Computed values

| crystal | symmetry | case | theory | remark | average volume per atom [A^3/atom] | experiment |
|---|---|---|---|---|---|---|
| HgSnAs2 | I-42d | - | HISS | - | 27.8 | - |
| Pd3PtAg2Ga2 | I4mm | - | SevenNet-l3i5 (machine-learned potential) | - | 15.9 | - |
| ordered Ge0.375Si0.625 | R3m | - | DFT (PBEsol) | - | 21.0 | - |
| ordered Cs0.75K0.25HO | P1 | - | DFT (r2SCAN) | - | 17.6 | - |
| VB2 | R-3m | +1.6% uniaxial strain along [0001] | DFT (r2SCAN) | - | 8.4 | unstrained VB2 (P6/mmm): volume = 7.82 Å³/atom (diffraction) |
| SrSbN | P2_1/m | - | hybrid DFT (HSE06) | - | 23.9 | - |
| SnGe2C | R3m | - | DFT (r2SCAN) | - | 19.4 | - |
| Sc2SnSb | R-3m | - | DFT (r2SCAN) | - | 25.5 | - |
| Hg6S5Se | C222 | - | DFT (PBEsol) | - | 25.9 | - |
| NiGaSn | F-43m | - | DFT-LDA | - | 16.5 | - |
| Ba2OsBiO6 | R-3 | uniaxial strain ∥ [1-100]: -1.5% | B3LYP | not the ground state; doubtful: the cells may differ in a second way, such as a distortion that only some of them made, so their differences needn't come from the stated change | 15.8 | - |
| TiSe2 | Fd-3m | - | DFT (PBEsol) | - | 21.1 | TiSe2 (P-3m1): volume = 21.80 Å³/atom (diffraction) |
| In2GaAl2P5 | I-4m2 | - | DFT (PBEsol) | - | 22.2 | - |
| TaGa | Cmmm | - | PET-OMat-S (machine-learned potential) | - | 16.8 | - |
| ordered In0.5Ga0.5As0.75Sb0.25 | P3m1 | - | DFT-LDA | - | 26.3 | - |
| V2Cr3 | I4/mmm | -0.5% biaxial strain in the (110) plane | DFT (PBEsol) | - | 11.7 | - |